Computed values

[r2SCAN meta-GGA] B2PAs (space group P-4m2), -1.2% uniaxial strain parallel to [100]: strain energy = 2.159 meV/atom, tension-positive uniaxial stress = -4.490 GPa
[WC] barium triselenide (space group C2/m): calculated bandgap = 0.00 eV [expt.: BaSe3 (P-421m): band gap 1.6 eV (powder, optical absorption edge)]